Calculated properties

[GGA-PBEsol] MnNiGa2 [P4/mmm], on the lattice of MnPdGa2: DOS within ~0.2 eV of EF = 0.530 states/eV per atom, avg. Fermi velocity vF = 3.555 10⁵ m/s, spin polarisation near the Fermi level = -8.44 %, maximum local spin moment = 2.542 μB, MCA energy (positive for easy-axis anisotropy) = 0.122 meV/atom, volumetric magnetocrystalline anisotropy Kmc (positive for easy axis, negative for easy plane) = 1.446 MJ/m³
[r2SCAN+rVV10] Lu [P63/mmc, hexagonal], -1.5% uniaxial strain along [11-20]: DOS within ~0.2 eV of EF = 1.649 states/eV per atom, avg. Fermi velocity vF = 3.037 10⁵ m/s
[M06-SX] HgGa6Al [P4/mmm], at 10 GPa (remark: doubtful): DOS within ~0.2 eV of EF = 0.250 states/eV per atom
[vdW-DF3-opt2] SnAl2C [R-3m, rhombohedral], on the lattice of GaAl2C: DOS within ~0.2 eV of EF = 0.209 states/eV per atom, avg. Fermi velocity vF = 11.16 10⁵ m/s
[r2SCAN+rVV10] CuZnO2 [P3m1, trigonal], -1% uniaxial strain along [1-100]: DOS within ~0.2 eV of EF = 0.659 states/eV per atom, avg. Fermi velocity vF = 2.228 10⁵ m/s
[r²SCAN] Mg3TaSe4 [Cmmm]: DOS within ~0.2 eV of EF = 0.452 states/eV per atom
[WC] RuB [P-6m2]: DOS within ~0.2 eV of EF = 0.279 states/eV per atom, avg. Fermi velocity vF = 6.552 10⁵ m/s
[MS2] Pb2SnHgTe4 [P2/m, monoclinic]: DOS within ~0.2 eV of EF = 0.254 states/eV per atom
[OFR2] ordered In0.75Al0.25Sb [P2/m, monoclinic], +3.6% shear strain between [100] and [010]: DOS within ~0.2 eV of EF = 0.601 states/eV per atom
[HSE] Ru2Sn3Pb [Fmm2, orthorhombic]: DOS within ~0.2 eV of EF = 0.485 states/eV per atom, GH = 66.16 GPa, Young's modulus (Voigt–Reuss–Hill average) = 169.8 GPa, Poisson's ratio (Voigt–Reuss–Hill average) = 0.283, polycrystalline longitudinal elastic wave velocity vl = 4.517 km s⁻¹, S-wave velocity of the polycrystalline material = 2.485 km s⁻¹
[GGA-PBEsol] Mn2W7 [P-3m1, trigonal]: DOS within ~0.2 eV of EF = 0.997 states/eV per atom, spin polarisation near the Fermi level = 47.11 %, maximum local spin moment = 1.225 μB
[GGA-PBEsol] AgSnSb [P3m1, trigonal], +1% biaxial strain in the (0001) plane, other dimensions held: DOS within ~0.2 eV of EF = 0.465 states/eV per atom, avg. Fermi velocity vF = 9.490 10⁵ m/s, E(ε) − E(0) = 1.914 meV/atom, mean in-plane normal stress in the tension-positive convention = 1.252 GPa
[HISS+SOC] LaPdSi2 [Cmcm], +2.25% biaxial strain in the (001) plane, other dimensions held (remark: doubtful: the k-mesh, or the interpolation on it, may be too coarse): DOS within ~0.2 eV of EF = 0.327 states/eV per atom
[r2SCAN+SOC] Pd2B [P63/mmc]: DOS within ~0.2 eV of EF = 0.488 states/eV per atom
[HSE] Sr2ZnBN3 [P4/mmm, tetragonal]: DOS within ~0.2 eV of EF = 0.044 states/eV per atom
[GGA-PBEsol] TiV3C3 [R3m], +3% biaxial strain in the (0001) plane: DOS within ~0.2 eV of EF = 0.719 states/eV per atom, E(ε) − E(0) = 20.60 meV/atom, mean in-plane normal stress in the tension-positive convention = 10.81 GPa
[r²SCAN] MoPt3 [P63/mmc, hexagonal]: DOS within ~0.2 eV of EF = 0.676 states/eV per atom, GH = 106.0 GPa, Young's modulus (Voigt–Reuss–Hill average) = 283.0 GPa, E − E(Pmmn) = 52.36 meV/atom, Poisson's ratio (Voigt–Reuss–Hill average) = 0.335, polycrystalline longitudinal elastic wave velocity vl = 4.796 km s⁻¹
[rev-vdW-DF2] W3Au [Pm-3n, cubic], -0.8% uniaxial strain along [111] (remark: doubtful): DOS within ~0.2 eV of EF = 0.633 states/eV per atom
[r2SCAN+rVV10] Pt3Cu4Sn [C2/m, monoclinic]: DOS within ~0.2 eV of EF = 0.311 states/eV per atom
[r2SCAN+rVV10] Fe3Se4 [C2/m, monoclinic]: DOS within ~0.2 eV of EF = 0.521 states/eV per atom, spin polarisation near the Fermi level = -16.03 %, maximum local spin moment = 1.708 μB [experiment: ordered moment = 2.27 μB (monoclinic Cr3S4 type, powder, for Fe, 4.2 K, neutron diffraction)]
[r²SCAN] BaSrRh2O6 [P3m1], +3.6% biaxial strain in the (0001) plane, other dimensions held: DOS within ~0.2 eV of EF = 0.605 states/eV per atom, E(ε) − E(0) = 16.07 meV/atom, mean in-plane normal stress in the tension-positive convention = 4.859 GPa
[PBEsol+SOC] C15 PuAl2 (remark: not the ground state): DOS within ~0.2 eV of EF = 1.910 states/eV per atom, maximum local spin moment = 4.756 μB, maximum absolute site-resolved orbital moment m_orb = 2.179 μB
[r²SCAN] RuNi3 [Pm-3m, cubic], on the lattice of RuPd3: DOS within ~0.2 eV of EF = 0.850 states/eV per atom, avg. Fermi velocity vF = 2.743 10⁵ m/s, spin polarisation near the Fermi level = -69.00 %, GH = 43.93 GPa, Young's modulus (Voigt–Reuss–Hill average) = 105.8 GPa, single-crystal elastic constant C11 = 109.0 GPa
[optPBE-vdW] Sc2PSe [Pmmn, orthorhombic], -0.75% biaxial strain in the (001) plane: DOS within ~0.2 eV of EF = 0.358 states/eV per atom, E(ε) − E(0) = 1.381 meV/atom, mean in-plane normal stress in the tension-positive convention = -1.424 GPa